First-principles data

We ran PBE on CsBe2BO3F2 in #155 and found that its atomic volume is 14.2 Å³ per atom. As measured, it has a volume of 13.58 Å³/atom (293 K, diffraction).
We ran MACE-MPA-0 (machine-learned potential) on Cu3Sb2P4 in P-43m and found that its E_f is 0.29 eV/atom.
When face-centered cubic Pb is calculated with PBEsol, the N(E) within ~0.2 eV of EF is 0.491 states/eV per atom, the average Fermi velocity is 14.28 10⁵ m/s, the GH is 12.02 GPa, the isotropic Young's modulus in the Voigt–Reuss–Hill (VRH) scheme is 33.28 GPa, the elastic constant C11 is 55.71 GPa and the elastic constant C12 is 44.02 GPa. When it is measured, the shear modulus is 5.4 GPa (polycrystal, rolled), the Young's modulus is 16 GPa (fcc, 298 K), the C11 is 47.6 GPa (single crystal, 298 K) and the C12 is 39.2 GPa (fcc, 298 K).
We ran PBE on Ru2IrCuAl2 in #123 and found that its E_f is -0.37 eV/atom.
We ran r2SCAN on La2RuAlO6 in P4/mmm (at 4 GPa) (remark: doubtful) and found that its maximum local spin moment is 0.581 μB.
We ran PBEsol on Pb2HfZrO6 in #123 (at the lattice parameters of Pb2HfTiO6) and found that its me* is 0.25 m0.
When SiGe in #44 is calculated with GFN1-xTB (tight binding), the Debye characteristic temperature from elastic data is 337.6 K.
We ran PBE on InAlO3 in #12 (2 GPa) and found that its me* is 0.29 m0.
When BaTiO3 in #38 (+3% strain applied along the [010] axis) is calculated with PBE, the theoretical energy band gap is 2.53 eV. In the lab, unstrained BaTiO3 (tetragonal, P4mm) shows a band gap of 3.3 eV.
We ran WC on hexagonal MnTe (remark: doubtful) and found that its N(E) within ~0.2 eV of EF is 0.157 states/eV per atom.
We ran PBEsol on a sheet of H2FeO2 (-0.5% biaxial strain in its plane) and found that its WF is 1.56 eV.
When PbCl2-type BaCl2 is calculated with PBE+D3(BJ), the volumetric mass density is 3.981 g/cm³, the average nearest-neighbor distance ⟨dNN⟩ is 3.103 Å, the a is 7.828 Å, the lattice constant b is 4.718 Å, the unit cell dimension c is 9.408 Å and the shortest Ba–X distance (X any atom) is 3.055 Å. Experimentally, it has a density of 3.9 g/cm³ (298 K) and a = 7.878, b = 4.731, c = 9.415 Å (diffraction, on the paper's own axes).
We ran r2SCAN on Pt2Si in I4/mmm and found that its N(E) within ~0.2 eV of EF is 0.234 states/eV per atom and its average Fermi velocity is 11.17 10⁵ m/s.
When Rb2HgF4 in #139 is calculated with HSE06@PBE, the theoretical energy band gap is 3.67 eV.
When LiNi2O2F in #129 is calculated with PBE+U, the atomic volume is 9.1 Å³ per atom.
We ran PBE on Ba2SrTi3O9 in #6 ((001) biaxial strain, ε = -1.6%) and found that its reciprocal of the direction-averaged inverse hole effective mass is 1.374 m0, its strain energy is 3.056 meV/atom and its average in-plane normal stress (+ tensile, − compressive) is -2.291 GPa.
We ran HSE06@PBE on Sn5Ge3O8 in Cm (at 1.5 GPa) and found that its theoretical energy band gap is 2.04 eV.
When a two-dimensional crystal of WMoTe4 is calculated with PBEsol, the WF is 4.47 eV.
We ran r2SCAN+D3(BJ) on YOBiS2 in P4/nmm (remark: without LO-TO splitting) and found that its highest Γ-point phonon frequency is 532 cm⁻¹.
We ran PBEsol on NbP in #109 (remark: without LO-TO splitting) and found that its highest Γ-point phonon frequency is 390 cm⁻¹. In the lab, it shows a highest zone-centre phonon of 389.2 cm⁻¹ (non-centrosymmetric body-centred tetragonal (NbAs type), single crystal, 300 K, polarized micro-Raman).
When Hf2SnGeO8 in #35 is calculated with PBEsol, the E_f is -2.65 eV/atom.
When Ti4CoNi3Si4 in #6 is calculated with MACE-MPA-0 (machine-learned potential) (remark: without LO-TO splitting), the highest Γ-point phonon frequency is 395 cm⁻¹.
When beta-cristobalite SiO2 in #122 ((001) biaxial strain, ε = +1%) is calculated with PBE, the lowest ω_opt(Γ) (< 0 if imaginary) is 110.2 cm⁻¹, the ε∞ (isotropic average) is 2.181, the long-wavelength refractive index n∞ averaged over polarisation directions is 1.477 and the optical anisotropy Δn (ne − no) is 0.000. Experimentally, unstrained SiO2 (amorphous) has an electronic permittivity of 2.25. Experimentally, unstrained SiO2 (quartz, P3121) has a refractive index of 1.54 (rounded) and a size of the birefringence of 0.0091 (single crystal, at 589 nm, positive uniaxial).
When rutile (TiO2) ((001) in-plane biaxial strain of +1%, no out-of-plane cell relaxation) is calculated with PBEsol, the theoretical direct band gap is 1.873 eV. Measurements on unstrained TiO2 (rutile, P42/mnm) find a smallest direct gap of 3.2 eV.
We ran LDA on RhCo3Ni4Al8 in #123 and found that its a is 2.831 Å, its unit cell dimension c is 22.77 Å, its volumetric mass density is 6.646 g/cm³, its average nearest-neighbor distance ⟨dNN⟩ is 2.446 Å, its shortest Rh–neighbor distance in the first coordination shell is 2.538 Å and its maximum first-shell bond length around rhodium is 2.983 Å.
We ran AM05 on W2MoSi6 in #21 and found that its atomic volume is 13.2 Å³ per atom.
We ran GLLB-SC on Ge4SSe2Te in #6 ((001) biaxial strain, ε = +1%) and found that its theoretical energy band gap is 1.26 eV.
When NbMoN2 in #8 ((001) biaxial strain, ε = -2%) is calculated with PET-MAD-S 1.6 (machine-learned potential), the strain energy is 16.74 meV/atom and the average in-plane normal stress (+ tensile, − compressive) is -13.02 GPa.
When Hg2SSe in #8 is calculated with PET-OMat-S (machine-learned potential), the E_f is -0.15 eV/atom.
We ran PBE on Fe3AlGe in #221 and found that its N(E) within ~0.2 eV of EF is 1.086 states/eV per atom, its spin polarization near the Fermi level is -65.29 % and its maximum local spin moment is 2.009 μB.
We ran SevenNet-0 (machine-learned potential) on LuVGe4 in #22 and found that its atomic volume is 17.3 Å³ per atom.
When ZnGa2O4 spinel (+3.6% strain applied along the [111] axis) is calculated with LDA, the atomic volume is 10.4 Å³ per atom.